Computed values

formula  space group  case  method  remark  result  lab value
Mg8S3O2SeTe2  #25  -  HSE  -  calculated VBM–CBM gap 0.8 eV  -
BaIrRh2In4  #12  -  GGA-PBEsol  -  mean atomic volume 22 Å3/atom  -
Pt2AgCu4  R3m  (11-20) surface, 6.7 Å film  r2SCAN+D3(BJ)  -  E_vac − EF 4.6 eV  -
Ba2MgB2S6  #12  -  HSE  -  calculated VBM–CBM gap 2.8 eV  -
RbCaCl3  P4/mbm  (100) surface, 3.7 Å film  r²SCAN  -  surface energy σ 0.3 J/m2  -
Fe11Si5  #221  Pt replacing Fe (next to 3 Fe and 5 Si), 1 in 22  HSE  doubtful: the cells may differ in a second way, such as a distortion that only some of them made, so their differences needn't come from the stated change  substitutional energy -1.7 eV  -
Au3Cu  I4/mmm  (100) surface, 9.9 Å film  r²SCAN  -  electronic DOS in a window of about ±0.2 eV centered on the Fermi energy 0.255 states/eV per atom  -
Ti3Ru3Ni2Al2(010) slab  #38  8.3 Å film  HSEsol  -  calculated VBM–CBM gap 0.0 eV  -
In5As2Sb3  C2/m  (110) surface, 7.8 Å film  HSE12s  doubtful  E_vac − EF 4.4 eV  -
YMnAlS4  #74  -  HSE  not the ground state  maximum local spin moment 4.519 μ_B  -
Ca4MgAg5  P4/mmm  Cd substituting for Mg, 1 in 4  MACE-MPA-0 (machine-learned potential)  -  substitutional energy 0.2 eV  -
Zr6RuIn  #148  -  optB88-vdW  doubtful: it includes the strain energy of another functional's geometry  ΔEf -0.2 eV per atom  -
Sc2NiAg  P4/mmm  (110) surface, 6.7 Å film  r²SCAN  -  calculated VBM–CBM gap 0.0 eV  -
C38-type MnAlGe  -  Sb replacing Al, 1 in 8  BEEF-vdW  -  electronic DOS in a window of about ±0.4 eV centered on the Fermi energy 0.569 states/eV per atom; spin polarisation of the electronic states near the Fermi level 0.35 %; net spin magnetic moment per cell 18.39 μ_B; maximum local spin moment 2.440 μ_B  -
GeS(11-20) slab  #160  7.5 Å film  HSE06@PBE  -  calculated minimum direct band gap 1.479 eV  bulk GeS (Pnma): smallest direct gap 1.59 eV (single crystal, 295 K, photoreflectance)
La6Ni4N6SbP3  #38  -  PET-OMat-S (machine-learned potential)  -  ΔEf -1.1 eV per atom  -